[DFT (r2SCAN)] La2TiN3 in C2/c: modulus of rigidity (G) = 59 GPa, Young's modulus E = 154 GPa
[r2SCAN+U] BaCr2O4 in Pmmn: density = 5.37 g/cm³, E_compound − E_competing phases = -64 meV per atom; vs experiment: BaCr2O4 (orthorhombic): density 4.9 g/cm³
[r2SCAN+rVV10] Cs3ScF6 in P4/mnc: computed electronic band gap = 7.22 eV
[r2SCAN+rVV10] urea (CH4ON2): volume per atom = 8.7 Å3/atom; vs experiment: volume 9.11 Å³/atom (293 K, diffraction)
[DFT (r2SCAN)] Fe3Ga2 in R-3m: site magnetic moment (max.) = 2.42 μB, magnetisation μ_0M = 1.11 T, magnitude of the spin polarization at the Fermi level = 35 %, energy of the lowest non-ferromagnetic order relative to the ferromagnetic state = 13 meV per magnetic atom
[DFT (r2SCAN)] V4GaC3 in P6_3/mmc: magnetic moment per atom = 0.00 μ_B/atom
[hybrid DFT (HSE06)] monoclinic Zn3(BO3)2: computed electronic band gap = 4.79 eV
[DFT (r2SCAN)] DyAuSn in P6_3mc: volume per atom = 23.4 Å3/atom